DFT results

r²SCAN+D4 predicts that Cs3SbBr6 (space group Fm-3m) has a ΔH_f of -1.6 eV atom⁻¹.
MS0 predicts that β-W-type Nb3In (-1% biaxial strain in the (001) plane) has a computed E_g of 0.0 eV. Measurements on unstrained Nb3In (Pm-3n) find a band gap of 0 eV (a metal, no gap).
DFT (PBEsol) predicts that Zn2SbTi3O8 (space group R-3m) (+2% biaxial strain in the (10-10) plane, other dimensions held) has a computed E_g of 0.0 eV.
DFT (LDA) gives VCoSi (space group R-3m) a ΔH_f of -0.3 eV atom⁻¹.